In the lab, ThGeO4 (I41/amd) shows a refractive index of 1.954 (at 589 nm, along c, polarizing microscope). Calculations on scheelite thorium germanate with r²SCAN, of the electrons alone, at long wavelengths yield a refractive index of 2.028 and a birefringence of 0.000.
Calculations on monoclinic RbAlS<sub>2</sub> (space group C2/c) with HSE06 yield an energy of formation of -1.44 eV per atom.